First-principles data

Task: estimate the MACE-MPA-0 (machine-learned potential) result for LiPd2Sn (Fm-3m).
Answer: average volume per atom 16 A^3/atom
In experiments on it, the volume is 15.36 Å³/atom (diffraction).

Q: What does CHGNet 0.3.0 (machine-learned potential) give for wurtzite ZnTe (P63mc)?
A: The average volume per atom is 30 A^3/atom.
In the lab, it shows a volume of 27.59 Å³/atom (diffraction).

Task: estimate the PBEsol result for GeSi2 (P3m1).
Answer: average volume per atom 21 A^3/atom

Task: estimate the PET-MAD-S 1.6 (machine-learned potential) result for Ga7P4Sb3 (Cm) (biaxial ε∥ = -0.75%, (001) plane).
Answer: average volume per atom 23 A^3/atom